DFT results

When the (100) face of orthorhombic SrO3 [Aea2] is calculated with r²SCAN+rVV10, the ionization potential is 4.3 eV.

When tetragonal Cu3Ga3SiSe8 [P-4] is calculated with r²SCAN with independent particles and HSE06's gap, where absorption reaches 1 per μm, the photon energy at which the absorption coefficient reaches 1 μm⁻¹ is 2.02 eV.

When monoclinic Ba2Ni5Si4 [C2/m] is calculated with r²SCAN, the mean atomic volume is 18 A^3/atom.

When the (171) face of orthorhombic Hf2CuGe4 [Cmcm] is calculated with LDA, the WF is 4.7 eV.

We ran HSEsol on orthorhombic BiInTe [Pnma] and found that its calculated smallest valence-to-conduction band separation at the same k-point is 0.88 eV, its calculated density is 7.38 g/cm³ and its decomposition energy (negative if stable) is -7 meV/atom.

We ran r²SCAN on Ta4Nb4Ru [I4/mmm] and found that its line resistivity at 8 nm linewidth and 300 K (square cross-section, r2SCAN) is 21.9 μΩ·cm.

We ran strained cells' levels (r²SCAN, without spin-orbit coupling) on orthorhombic ZnSnN2 [Pna21] and found that its valence-band deformation potential is 1.6 eV.

We ran r²SCAN with independent particles and HSE06's gap, where absorption reaches 1 per μm on tetragonal Cu2CdSiTe4 [I-42m] (gap: HSE06, wavelength: 589, thickness: 500) and found that its photon energy at which the absorption coefficient reaches 1 μm⁻¹ is 1.17 eV.

We ran r²SCAN on orthorhombic TmCrB4 [Pbam] and found that its calculated density is 7.66 g/cm³, its decomposition energy (negative if stable) is -131 meV/atom and its density of states at the Fermi level is 0.03 per eV per atom.

We ran r²SCAN on trigonal Mn4FeGe3 [P-31m] and found that its maximum local moment m_max is 3.45 μ_B, its saturation magnetic polarisation Js is 1.58 T, its abs((N_↑ − N_↓)/(N_↑ + N_↓)) at EF is 15 % and its energy of the lowest non-ferromagnetic order relative to the ferromagnetic state is 90 meV per magnetic atom. Measurements on Mn0.8Fe0.2Ge0.6 (alloy, P63/mcm) find a saturation moment per atom of 1.312 μB (Sucksmith balance).

When rhombohedral CdMnSn2O6 [R3] is calculated with r²SCAN, the min. optical phonon freq. (Γ point) is 118 cm⁻¹.

We ran r²SCAN on the (101) face of monoclinic Zn(SCN)2 [C2/m] (remark: perhaps lowered by a distortion) and found that its E_surf is 0.2 J/m2.

We ran G0W0 from r²SCAN (with r²SCAN's spin-orbit coupling added) on Cd4Te2SeS [I-42m] and found that its calculated direct QP gap (G₀W₀+SOC) is 1.40 eV and its calculated G0W0+SOC direct–fundamental gap difference is 0.00 eV.

When tetragonal Rh2MoO6 [P4_2/mnm] is calculated with r²SCAN (remark: only rough, in a semimetal), the plasma frequency anisotropy ωp,mid/ωp,max along the principal axes is 0.89.

When the (01-13) face of trigonal GaAl2P3 [P3m1] is calculated with r²SCAN (remark: may be polar), the E_surf is 1.1 J/m2.

We ran r²SCAN on tetragonal Y2Ir2In [P4/mbm] and found that its calculated density is 10.48 g/cm³, its decomposition energy (negative if stable) is 95 meV/atom, its cohesive energy of the solid is 5.73 eV per atom and its density of states at the Fermi level is 0.52 per eV per atom.